Crystal	Space group	System	measured	Method	Remark	Result
MnFeCo	I4mm	-	-	PBEsol	-	electronic density of states near the Fermi level (within about 0.4 eV) 1.211 states/eV per atom; spin polarization around the Fermi energy 24.05 %; largest on-site spin moment 2.189 μB
SnSeTe	-	2D form, two monolayers stacked with a 180° twist, tellurium above selenium	-	revPBE+D3(BJ)	doubtful	work function φ 5.2 eV
rock-salt hafnium(III) nitride	-	-	volume = 11.53 Å³/atom (diffraction)	r²SCAN	-	average volume per atom 11 Å³ per atom
ordered In0.5Al0.5N	Pmn2_1	-	In0.5Al0.5N (alloy, wurtzite, P63mc): optical gap = 2.56 eV (film, sputtered on sapphire, degenerate n-type 10^20-10^21 cm-3, Burstein-Moss shifted)	GW (G₀W₀@PBE)	-	theoretical bandgap 1.8 eV
AgAlTe2	I-42d	-	-	PBE	doubtful: it includes the strain energy of another functional's geometry	formation energy per atom -0.4 eV atom⁻¹
Li4In2SbAs	P4/mmm	(1,1) superlattice	-	PBE+D3	doubtful	electronic density of states near the Fermi level (within about 0.4 eV) 0.279 states/eV per atom
ZrMoN2 (zirconium molybdenum nitride)	P-6m2	-	-	PET-MAD-S 1.6 (machine-learned potential)	-	average volume per atom 13 Å³ per atom
V3Mn3Sn2	P-6m2	-	-	PBEsol	-	formation energy per atom 0.0 eV atom⁻¹